DFT results

| Compound | Symmetry | Case | Theory | Remark | Result | observed |
|---|---|---|---|---|---|---|
| AlTaO4 | Cmc21 | - | SevenNet-0 (machine-learned potential) | - | formation energy -2.75 eV per atom | - |
| TiSi | Cmmm | uniaxial strain ε = -1% along [010] | DFT (PBE) | - | length of lattice vector a 3.652 Å; b-axis lattice constant 4.172 Å; unit-cell parameter c 3.821 Å; density ρ 4.332 g cm⁻³; average distance from each atom to its closest neighbor 2.643 Å; shortest Si–neighbor distance in the first coordination shell 2.643 Å | unstrained TiSi (FeB type, Pnma): density = 4.34 g/cm³ |
| SnTi₂ZrS₈ | - | nanosheet, +2% in-plane biaxial strain | GFN1-xTB (tight binding) | - | calculated direct band gap 0.567 eV | - |
| Cu₂Zn | I4/mmm | - | PW91 | - | density of states within about 0.2 eV of the Fermi energy 0.282 states/eV per atom | - |
| AlGaNSb | Pmm2 | - | DFT (PBE) | - | bulk modulus B 73 GPa | - |
| MoZrHf₂N₄ | P4mm | - | DFT (PBE) | - | density of states within about 0.2 eV of the Fermi energy 0.466 states/eV per atom | - |
| GeSi₃ | P3m1 | -3% (0001) biaxial strain | Tersoff (force field) | without LO-TO splitting | highest optical phonon frequency at Γ 553 1/cm | Si0.75Ge0.25 (diamond-type random alloy, Fd-3m): highest zone-centre phonon = 502 cm⁻¹ (film, 300 K, Raman scattering) |
| Al₂Cd₂InScO₈ | Pm | at 6 GPa | DFT (PBE) | - | length of lattice vector a 5.709 Å; b-axis lattice constant 3.286 Å; unit-cell parameter c 9.136 Å; density ρ 5.625 g cm⁻³; average distance from each atom to its closest neighbor 1.978 Å; shortest Al–neighbor distance in the first coordination shell 1.833 Å | - |
| CdB₂I₈ | P-3m1 | constrained to the ZnB₂I₈ lattice | HSE06@PBE | - | calculated energy band gap 1.23 eV | - |
| GaAl5P6 | Cm | - | rSCAN | - | orientationally averaged effective hole mass (harmonic average) 0.424 m_0 | - |
| ZnCdS₂ | P3m1 | constrained to the CdZnSe₂ lattice | DFT (PBEsol) | - | second-order elastic constant C33 79.31 GPa; second-order elastic constant C44 21.11 GPa | - |
| ScF₃ | Pm-3m | - | BLYP | doubtful | orientationally averaged effective hole mass (harmonic average) 3.485 m_0 | - |